First-principles data

Compound; Symmetry; Case; measured; Functional; Remark; Result
cubic Nb3Rh; Fm-3m, cubic; (110) facet, 4.5 Å film; -; HSE06; doubtful: it includes the strain energy of another functional's geometry; surface energy 2.31 J/m2
tetragonal AgPbSeF; P4/nmm, tetragonal; -; -; r2SCAN; -; "lattice constant a 4.127 Å; lattice constant c 9.528 Å"
orthorhombic Ni3Cu2Ga; Cmmm, orthorhombic; -; -; LDA; -; density of states within about 0.2 eV of the Fermi level 0.568 states/eV per atom
triclinic Cu3Nb2O8; P-1, triclinic; Ca_Cu (site 1 of 2), 1 in 6; Cu3Nb2O8 (P-1): band gap = 2.5 eV (film, 145 nm, 295 K, UV-vis absorption edge); HSE06; "not the ground state; doubtful"; calculated widest gap near the Fermi level 2.969 eV